First-principles data

NaAu2 in Fd-3m (ε_biax = -1.5% in the (001) plane) was studied in DFT (LDA), where its cell volume per atom equals 19.0 Å3/atom. Measurements on unstrained NaAu2 (Fd-3m) find a volume of 20.16 Å³/atom (diffraction).